Simulation summary

HoVO4 (I41/amd) by BEEF-vdW => elastic constant C33 291 GPa, elastic constant C44 45.3 GPa, elastic constant C66 21.4 GPa [expt.: C33 = 310.5 GPa, C44 = 48.5 GPa, C66 = 16.07 GPa]
corundum-type vanadium sesquioxide by DFT (r2SCAN) => E_f -2.67 eV per atom [expt.: formation enthalpy = -1213 kJ/mol (298 K)]
siderite (iron carbonate) by DFT (PBEsol) (remark: in its own antiferromagnetic order) => net spin moment 0.00 μB/atom
pentavanadium trisilicide (I4/mcm) by BLYP => net spin moment 0.00 μB/atom
Sm4GaSbS9 (Aea2), geometry optimized with r2SCAN by r²SCAN0 (remark: 4f levels left out) => calculated Eg^dir 4.04 eV [expt.: band gap = 2.23 eV (orthorhombic)]
D022 VNi3 by AM05 => E_f -0.27 eV per atom
double perovskite Ba2MgWO6 (Fm-3m) by PBE+D3 (remark: without LO-TO splitting) => highest phonon wavenumber at q = 0 (without LO–TO splitting) 795 cm-1 [expt.: highest zone-centre phonon = 812 cm⁻¹ (powder, Raman)]
chalcopyrite silver gallium selenide by PBE+D3 => E_f -0.40 eV per atom [expt.: formation enthalpy = -239.4 kJ/mol (298 K, EMF)]
zinc-blende aluminum antimonide by B3LYP => calculated Eg^dir 2.25 eV [expt.: smallest direct gap = 2.22 eV (zincblende)]
rock-salt AgF (Fm-3m) by LAK (remark: without LO-TO splitting) => highest phonon wavenumber at q = 0 (without LO–TO splitting) 184 cm-1 [expt.: zone-centre TO phonon = 176 cm⁻¹ (low temperature)]
CdCl2-type CoCl2 (R-3m), on the r2SCAN+D3 structure by hybrid DFT (HSE06) (remark: on the structure from r²SCAN+D3) => ε∞ 3.42
Sc3CrO6 (scandium chromium oxide) (R-3) by PBE+U => calculated Eg^dir 3.00 eV